Simulation summary

1. tetragonal zircon BiVO4 (I41/amd), -1.2% uniaxial strain along [110]: PBE static dielectric constant 47.8; vs measured: unstrained BiVO4 (monoclinic scheelite): static permittivity 68 (ceramic, at microwave frequency)
2. alpha-Li3N, +2% (0001) biaxial strain: r2SCAN static dielectric constant 10.6; vs measured: unstrained Li3N (P6/mmm): static permittivity 10.5 (in the basal plane, infrared reflectivity)
3. zinc-blende AlP (F-43m), +3% biaxial strain in the (111) plane, other dimensions held: PBEsol static dielectric constant 11.0; vs measured: unstrained AlP (zincblende, F-43m): static permittivity 9.8
4. ordered AlP0.5As0.5 (No. 160), +1% [0001] uniaxial strain: PBEsol static dielectric constant 11.1
5. ScI3O9 (No. 173): PBEsol static dielectric constant 10.0
6. AlN, +1.5% (0001) biaxial strain: PBEsol static dielectric constant 9.0; vs measured: unstrained AlN (wurtzite, P63mc): static permittivity 8.5 (approximate)
7. hexagonal Y2O3 (No. 164): PBEsol static dielectric constant 19.3; vs measured: Y2O3 (cubic, Ia-3): static permittivity 15
8. rock-salt CsCl (No. 225): PBEsol static dielectric constant 6.0; vs measured: CsCl (Pm-3m): static permittivity 7.2
9. SrHfO3 (No. 74), +0.5% [100] uniaxial strain: PBEsol static dielectric constant 33.4; vs measured: unstrained SrHfO3 (Pnma): static permittivity 31 (ceramic, at 1 MHz)
10. ordered AlSe0.25S0.75 (No. 156): PBE+D3(BJ) static dielectric constant 8.1
11. ScInO3 (No. 161), at a pressure of 9 GPa: PBEsol static dielectric constant 14.7
12. AgNO3 (No. 160): PBE static dielectric constant 11.0; vs measured: AgNO3 (Pbca): static permittivity 9 (300 K)
13. GeS2 (No. 137), -4.5% (001) biaxial strain: PBE+D3(BJ) static dielectric constant 9.2
14. ordered Ga0.2Al0.8P (No. 44), at a pressure of 0.5 GPa: PBEsol static dielectric constant 10.9
15. Se2S (No. 5): PBE+D3(BJ) (remark: doubtful) static dielectric constant 15.3
16. ordered ZnS0.75Se0.25 (No. 6): r2SCAN static dielectric constant 8.7